First-principles data

At the rVV10 level, 211 MAX phase vanadium aluminium carbide shows an isotropic shear modulus of 130 GPa, a Young's modulus of a randomly oriented polycrystal of 311 GPa, an effective isotropic Poisson ratio of 0.200, a c11 of 328 GPa, a c12 of 75.7 GPa and a c13 of 107 GPa. As measured, it has a shear modulus of 116 GPa (polycrystal, ultrasonic speeds of sound), a Young's modulus of 277 GPa (polycrystal, sound velocity) and a Poisson's ratio of 0.2 (211 MAX phase).